Simulation summary

r2SCAN run on Sr5Mn5O14 [No. 164] finished: magnetic moment = 0.71 μ_B/atom
SevenNet-l3i5 (machine-learned potential) run on CoIn3 [P42/mnm] finished: volume per atom = 21.3 Å³/atom; vs experiment: volume = 20.70 Å³/atom (diffraction)
SevenNet-l3i5 (machine-learned potential) run on Mn6RuPtC2 [P4/mmm] finished: incompressibility = 179 GPa
PBEsol run on ordered Zr0.5Hf0.5O2 [No. 119] (remark: without LO-TO splitting) finished: highest Γ-point phonon frequency = 639 cm^-1
LDA run on ordered VTa0.5Nb0.5O4 [No. 6], FM ordering finished: magnetic moment = 0.27 μ_B/atom
PBE run on TiGe [No. 129] finished: D(E_F) = 0.620 states/eV per atom, avg. Fermi velocity v_F = 4.459 10⁵ m/s
PBEsol run on CSi7 [No. 38], under 1.5 GPa finished: volume per atom = 17.1 Å³/atom
LDA run on Mg2TiGeO6 [No. 146], +1.6% strain along the [0001] axis, no transverse cell relaxation finished: CBM effective mass = 1.25 m₀
PBE run on cubic spinel Ge3N4, uniaxial strain ε = +1% along [110] finished: theoretical smallest valence-to-conduction band gap at the same k-point = 1.760 eV
PBE+D3(BJ) run on ordered W0.25Mo0.75S2 [No. 187], uniaxial strain ε = +0.75% along [11-20] finished: theoretical VBM–CBM gap = 0.75 eV
rev-vdW-DF2 run on B2NAs [No. 187] finished: hole conductivity effective mass (directional harmonic mean) = 0.120 m₀
GW (G0W0@PBE) run on Ga2InSb2As [No. 156], under 6 GPa finished: theoretical smallest valence-to-conduction band gap at the same k-point = 0.872 eV